Simulation summary

HSE run on sodium bismuth titanate (space group R32) finished: theoretical least direct gap = 3.26 eV, density = 6.25 g/cm³ [expt.: Na0.5Bi0.5TiO3 (alloy, R3c): optical gap = 3.03 eV (ceramic, UV-visible); Na0.5Bi0.5TiO3 (alloy, rhombohedral perovskite, R3c): density = 6.01 g/cm³ (ceramic, X-ray density, powder XRD Rietveld)]
GGA-PBEsol run on Li2Rh2PdZn (space group P-6m2) finished: resistivity at 300 K = 10 μΩ cm
isotropic Eliashberg theory in PBEsol run on NaCl-type lutetium monoselenide finished: superconducting temperature by isotropic Eliashberg theory = 4.7 K
r2SCAN, averaged at 300 K run on tellurium trioxide (space group Fd-3m) finished: mean hole mass = 3.49 mₑ
r²SCAN run on LaBiNb2O8 (space group C2) (remark: without LO-TO splitting) finished: top optical phonon = 776 cm⁻¹
r2SCAN+rVV10 run on vanadium pentoxide (space group C2) finished: volume = 11 Å³ per atom [expt.: V2O5 (Pmmn): volume = 12.91 Å³/atom (diffraction)]
r2SCAN, of the electrons alone, at long wavelengths run on Sc2WO6 (space group Pbcn) finished: refractive index = 2.247, birefringence = 0.058
evGW0 run on KScSe2 (space group R-3m) finished: theoretical band gap = 3.3 eV
phonons at Γ and the response to a field (r2SCAN) run on Li4MgSeS2 (space group R3m), temperature: 300, bands: hse06, carriers: holes, doping: 19 finished: static permittivity, as AMSET was given it = 10.0, polar phonon's effective energy = 45 meV
HSE run on rubidium dibromoiodide (space group R-3m) finished: theoretical least direct gap = 2.96 eV
HSE run on CsScO2 (space group P63/mmc) finished: energy of formation = -2.6 eV per atom
phonons alone in r2SCAN, at 300 K run on Pt2Ga3 (space group P-3m1) finished: mean free path of electrons at 300 K in r2SCAN = 7.8 nm
DD-r2SCANH run on calcite-type aluminum orthoborate (space group R-3c) finished: excess of the least direct gap over the band gap by DD-r2SCANH = 0.11 eV
a learned potential, quasi-harmonic to first order, on a structure that the potential relaxed and DFT didn't run on AlIrTa2O8 (space group Imm2) finished: thermal expansion along c at 300 K by a learned potential = 7.0 10⁻⁶/K
r²SCAN run on LiMg2SbTe (space group P3m1) finished: electronic permittivity = 8.23
r²SCAN run on NaTl (space group Fd-3m) finished: density = 7.19 g/cm³, energy above competing phases = -16 meV/atom, cohesive energy = 1.75 eV/atom, states at Fermi level = 0.26 per eV per atom
r²SCAN run on ZrTi2O6 (space group P42/mnm) finished: density = 4.67 g/cm³, cohesive energy = 6.98 eV/atom [expt.: ZrTi2O6 (srilankite, Pbcn): density = 4.77 g/cm³]
phonons at Γ and the response to a field (r2SCAN+rVV10) run on PdGeS3 (space group Pmma), temperature: 300, carriers: holes, doping: 19 finished: static permittivity, as AMSET was given it = 9.0, polar phonon's effective energy = 25 meV
r²SCAN run on RuIr3B (space group P3m1) finished: volume = 13 Å³ per atom
r²SCAN run on Rh2IrSn (space group I4/mmm) finished: energy of formation = -0.2 eV per atom
GGA-PBEsol run on SrMg2Cd2 (space group I4/mmm), wavelength: 300, thickness: 10 finished: chroma C* = 5, share of sunlight that a flat surface absorbs = 26 %, transmittance of daylight through a film 10 nm thick = 36 %, width of the hyperbolic range of photon energy = 0.00 eV, contrast of the reflectance between polarisations at 300 nm = 4 points
r2SCAN+rVV10 run on Zn2PoO3Br2 (space group Pccn) (remark: without LO-TO splitting) finished: top optical phonon = 720 cm⁻¹
r²SCAN run on samarium vanadate (space group I41/a) (remark: without LO-TO splitting) finished: top optical phonon = 852 cm⁻¹ [expt.: SmVO4 (I41/amd): highest zone-centre phonon = 873 cm⁻¹ (powder, Raman scattering)]
r²SCAN run on SrAl2Se4 (space group Cccm) finished: theoretical Kane energy of the transition across the least direct gap = 0.06 eV